{"compound": "In2Al2As3Bi", "space_group": "Pmm2", "method": "PET-OMat-S (machine-learned potential)", "B_0 [GPa]": 50}
{"compound": "K2Zn2PAs", "space_group": "P-6m2, hexagonal", "method": "GGA-PBEsol", "remark": "doubtful: two programs disagree under PBEsol", "average lattice thermal conductivity at 300 K [W/(m K)]": 3.568, "lattice thermal conductivity perpendicular to the c axis at 300 K [W/(m K)]": 4.830, "orientation-averaged phonon thermal conductivity at 300 K for isotopically pure material [W/(m K)]": 3.647}
{"compound": "cubic BAs", "space_group": "F-43m", "system": "+1% biaxial strain in the (110) plane", "method": "PET-OMat-S (machine-learned potential)", "lowest ω_opt(Γ) (< 0 if imaginary) [1/cm]": 670.6, "average lattice thermal conductivity at 300 K [W/(m K)]": 1010, "orientation-averaged phonon thermal conductivity at 300 K for isotopically pure material [W/(m K)]": 1145, "lab value": "unstrained BAs (zincblende, F-43m): thermal conductivity 1200 W/(m K) (single crystal, two-step CVT growth)"}
{"compound": "Ba2Cd2Au4ZnHg", "space_group": "C222, orthorhombic", "method": "GGA-PBEsol", "computed bandgap [eV]": 0.00}
{"compound": "CdLuAlSe3Te", "space_group": "P1, triclinic", "method": "r²SCAN", "remark": "without LO-TO splitting", "top zone-centre optical mode [1/cm]": 359}
{"compound": "CuInAu2Sn2", "space_group": "R3m, rhombohedral", "method": "MACE-MPA-0 (machine-learned potential)", "lowest ω_opt(Γ) (< 0 if imaginary) [1/cm]": 21.07}
{"compound": "TiAu2", "space_group": "I4/mmm", "method": "HISS", "cell volume per atom [Å³/atom]": 17.2, "lab value": "volume 16.74 Å³/atom (diffraction)"}
{"compound": "Ti2IrSi2", "space_group": "Immm", "method": "GGA-PBEsol", "lowest ω_opt(Γ) (< 0 if imaginary) [1/cm]": 137.2, "electron-phonon coupling strength λ": 0.615, "conduction-electron mean free path at 300 K [nm]": 2.721}
{"compound": "Mg4ZnS2Se3", "space_group": "Imm2, orthorhombic", "method": "PET-MAD-S 1.6 (machine-learned potential)", "cell volume per atom [Å³/atom]": 24.1}
{"compound": "NbW3", "space_group": "Immm, orthorhombic", "method": "LDA", "aggregate shear-wave velocity V_S [km/s]": 2.794, "θ_D from elastic constants [K]": 371.3}
{"compound": "GeIn4STe6", "space_group": "P-3m1, trigonal", "system": "fixed GeAs4STe6 cell", "method": "rVV10", "lowest ω_opt(Γ) (< 0 if imaginary) [1/cm]": -66.25}
{"compound": "LaSi5", "space_group": "Immm, orthorhombic", "method": "HSE", "D(E) averaged from about 0.4 eV below to about 0.4 eV above E_F [states/eV per atom]": 0.371, "max. Γ phonon freq. (computed cell) [1/cm]": 405.0}
{"compound": "D019 WIr3", "space_group": "P6_3/mmc, hexagonal", "method": "GGA-PBEsol", "E_form [eV per atom]": -0.36}
{"compound": "Cs3TlF4", "space_group": "R3m, rhombohedral", "method": "r²SCAN", "directional harmonic mean hole mass ⟨1/m_h*⟩⁻¹ [m0]": 1.321}
{"compound": "Cs2CdMgI2Br4", "space_group": "I4/mmm, tetragonal", "method": "r²SCAN", "total (electronic + ionic) dielectric constant": 14.8}
{"compound": "CaGa2Se2Te2", "space_group": "C2", "method": "GGA-PBEsol", "average nearest-neighbor distance at the 4-coordinate Ca site [Å]": 3.055}
{"compound": "MnFe2Ni", "space_group": "I4/mmm, tetragonal", "method": "LDA", "remark": "doubtful", "total magnetic moment per atom [Bohr magnetons per atom]": 0.46}
{"compound": "V3Pt5", "space_group": "Amm2, orthorhombic", "method": "r²SCAN", "D(E) averaged from about 0.2 eV below to about 0.2 eV above E_F [states/eV per atom]": 0.944}
{"compound": "K4Pd2S5O", "space_group": "Cm, monoclinic", "method": "BLYP", "remark": "doubtful", "conduction-band effective mass [m0]": 3.89}
{"compound": "double perovskite Ba2CdWO6", "space_group": "Fm-3m, cubic", "method": "r²SCAN", "computed bandgap [eV]": 3.52}
{"compound": "TaAl", "space_group": "Cmcm, orthorhombic", "method": "HSE", "remark": "without LO-TO splitting", "top zone-centre optical mode [1/cm]": 394}
{"compound": "NaOsF6", "space_group": "R-3m, rhombohedral", "method": "SevenNet-l3i5 (machine-learned potential)", "remark": "doubtful: the cell is unstable against strain in DFT", "C11 [GPa]": -12.79, "C12 [GPa]": 66.41, "C13 [GPa]": 17.30, "C33 [GPa]": 22.06, "C44 [GPa]": 3.97}
{"compound": "Sr2CaPbTe4", "space_group": "P2/m, monoclinic", "system": "under uniaxial strain of +1.5% in the [001] direction, other dimensions fixed", "method": "HSE", "remark": "without LO-TO splitting", "top zone-centre optical mode [1/cm]": 172}
{"compound": "ordered Ga0.2Al0.8P", "space_group": "I-4m2, tetragonal", "method": "GGA-PBEsol", "cell volume per atom [Å³/atom]": 20.4}
{"compound": "ordered Ga0.6Al0.4Bi", "space_group": "C2, monoclinic", "method": "HSE", "computed bandgap [eV]": 0.00}
{"compound": "SiS2 (silicon disulfide)", "space_group": "P4_2/nmc, tetragonal", "system": "fixed GeS2 cell", "method": "DD-RSH-CAM", "computed smallest direct gap [eV]": 3.441}
{"compound": "L10 AuCu", "space_group": "P4/mmm, tetragonal", "system": "under uniaxial strain of -2% in the [100] direction", "method": "GGA-PBEsol", "cell volume per atom [Å³/atom]": 14.1, "lab value": "unstrained AuCu (P4/mmm): volume 14.39 Å³/atom (diffraction)"}
{"compound": "Sc2PdCu", "space_group": "P4/mmm", "method": "AM05", "computed bandgap [eV]": 0.00}
{"compound": "Li2CrInO4", "space_group": "C2/m, monoclinic", "method": "PET-OMat-S (machine-learned potential)", "cell volume per atom [Å³/atom]": 10.4}
{"compound": "Ni5SbTe2", "space_group": "I4/mmm, tetragonal", "system": "under 4 GPa pressure", "method": "rVV10", "D(E) averaged from about 0.2 eV below to about 0.2 eV above E_F [states/eV per atom]": 0.766}
{"compound": "TiRu2Al3", "space_group": "Pm", "method": "PET-MAD-S 1.6 (machine-learned potential)", "lowest ω_opt(Γ) (< 0 if imaginary) [1/cm]": 117.1}
{"compound": "BaLa2Se3", "space_group": "P-3m1, trigonal", "method": "HSE", "C33 [GPa]": 90.43, "C44 [GPa]": 47.14, "ν (Hill average)": 0.275, "polycrystalline P-wave velocity [km/s]": 4.112, "aggregate shear-wave velocity V_S [km/s]": 2.291, "θ_D from elastic constants [K]": 243.3}